Calculated properties

Task: estimate the r2SCAN+U result for SrFe4O8 (P-1, no. 2).
Answer: V/N 14 Å^3/atom

Q: What does r2SCAN+rVV10 give for YAgSnTe3 (P21/m, no. 11)?
A: The V/N is 30 Å^3/atom.

Q: What does r2SCAN+rVV10 give for NaBaSeF (P4/nmm, no. 129)?
A: The V/N is 24 Å^3/atom.

Q: What does DFT-r2SCAN give for Mg3CuZn2 (Cmmm, no. 65)?
A: The V/N is 17 Å^3/atom.

Q: What does DFT-r2SCAN give for ErCo5P3 (Pnma, no. 62)?
A: The V/N is 12 Å^3/atom.

Experiment gives Tl3PbCl5 (P41) a volume of 29.56 Å³/atom (diffraction).
Task: estimate the r2SCAN+rVV10 result for Tl3PbCl5 (P41, no. 76).
Answer: V/N 29 Å^3/atom

Task: estimate the DFT-r2SCAN result for YAu4 (I4/m, no. 87).
Answer: V/N 19 Å^3/atom

Q: What does DFT-r2SCAN give for La3Co2 (R-3c, no. 167)?
A: The V/N is 27 Å^3/atom.

Q: What does DFT-r2SCAN give for Ba3Lu2UO9 (P-3m1, no. 164)?
A: The V/N is 16 Å^3/atom.

Task: estimate the DFT-r2SCAN result for Ga4Al2Bi (C2/m, no. 12).
Answer: V/N 20 Å^3/atom

Measurements on UAs2 (P4/nmm) find a volume of 21.15 Å³/atom (diffraction).
Task: estimate the DFT-r2SCAN result for UAs2 (Pnma, no. 62).
Answer: V/N 22 Å^3/atom

Task: estimate the DFT-r2SCAN result for HfRuGe (P-62m, no. 189).
Answer: V/N 16 Å^3/atom